Calculated properties

At the r2SCAN+rVV10 level, monoclinic ScO₂H₂Br in P2₁/m shows a formation energy from the elements of -2.07 eV/atom.
At the r2SCAN+rVV10 level, KAuCl2 in I4/mcm shows a formation energy from the elements of -1.29 eV/atom.
At the r²SCAN level, cubic OsW in Pm3̄m (non-spin-polarized) shows a formation energy from the elements of 0.45 eV/atom.
At the r2SCAN+rVV10 level, monoclinic AuKCl₃ in C2/m shows a formation energy from the elements of -1.23 eV/atom.
At the r²SCAN level, tetragonal Bi₂Pd₂Pr in P4/nmm shows a formation energy from the elements of -0.64 eV/atom.
At the r²SCAN level, tetragonal indium(I) fluoride in P4/nmm shows a formation energy from the elements of -1.86 eV/atom.
At the r2SCAN+rVV10 level, tetragonal Mg₂CuCsSe₃ in P4₂/mmc shows a formation energy from the elements of -1.13 eV/atom.
As measured, CaAg (Cmcm) has a formation enthalpy of -56 kJ/mol, or -0.2902 eV/atom (alpha-TlI type, solution calorimetry). According to r²SCAN, CaAg in Cmcm has a formation energy from the elements of -0.31 eV/atom.